Calculated properties

| Compound | Symmetry | System | measured | Theory | Remark | Result |
|---|---|---|---|---|---|---|
| CuGaS2 | Pmn21, #31 | - | - | r2SCAN + SOC | The undoped crystal's own electrons and holes change the coefficient by 10 μV/K or more up to 10¹⁹ per cm³ at 300 K, up to 10²⁰ at 600 K and up to 10²⁰ at 900 K, and the second set's often at heavier doping and lower temperature too. Those values, of which some even have their sign reversed, hang on the gap, and on giving electrons and holes the same relaxation time. r2SCAN can close a real gap. HSE06 gives these bands a gap of 0.73 eV | undoped a-axis Seebeck coefficient at 300 K 12 uV/K; undoped a-axis Seebeck coefficient at 600 K 34 uV/K; undoped a-axis Seebeck coefficient at 900 K 23 uV/K; b-axis Seebeck coefficient αb (undoped, T = 300 K) -128 uV/K; b-axis Seebeck coefficient αb (undoped, T = 600 K) -135 uV/K; b-axis Seebeck coefficient αb (undoped, T = 900 K) -140 uV/K |
| NiTaO4 | I41md, #109 | - | - | r2SCAN+U | without LO-TO splitting | highest optical phonon frequency at Γ 849 cm⁻¹ |
| AgGaGeSe4 | I-4, #82 | - | - | r2SCAN and r2SCAN+rVV10 | - | largest electro-optic tensor element rij 5.98 pm/V; (n³r)_max 128 pm/V; largest n³r divided by the dielectric constant along the field 12.6 pm/V |
| CdS | R3m | - | CdS (P63mc): electronic permittivity = 5.25 (average over crystal directions), size of the birefringence = 0.017 (single crystal, at 1400 nm); CdS (greenockite, P63mc): refractive index = 2.506 (at 589 nm) | HSE | - | ion-clamped dielectric constant 5.12; refractive index 2.26; Δn 0.005; sub-bandgap reflectance 0.150; electronic part of the polarisability (αel) 6.92 Å³ per formula unit |
| BiS2 | C2/m, #12 | - | - | HSE06 + SOC | - | intrinsic carrier density at 600 K 4.3e+14 cm^-3; intrinsic carrier density at 900 K 6e+16 cm^-3 |
| AgAuF5 | P-1, #2 | - | - | r²SCAN | - | formation energy relative to the convex hull 0.0 meV per atom; cohesive energy Ec 2.79 eV/atom; density 6.20 g cm⁻³ |
| Na4P2S6 | C2/m, #12 | at 300 K | - | r²SCAN | - | cubic force at classical thermal amplitudes (% of harmonic) 18; percentage contribution of four-phonon processes to the scattering of heat-carrying phonons 13; coherences' conductivity κC as a percentage of total lattice thermal conductivity 17 |
| SbAsS3 | Pnma | - | - | r2SCAN+rVV10 | has imaginary modes | frequency of the most unstable phonon mode -58 cm⁻¹; highest lattice vibrational frequency 386 cm⁻¹; highest zone-center longitudinal optical phonon frequency 386 cm⁻¹ |